crystal; space group; case; lab value; theory; remark; mean atomic volume [Å³/atom]
UBC; Cmcm; -; -; r2SCAN+D3(BJ)+SOC; -; 11.7
MnPd; P4/mmm, tetragonal; under 3 GPa pressure; MnPd (P4/mmm) at ambient pressure: volume 14.84 Å³/atom (diffraction); PBEsol; not the ground state; 14.2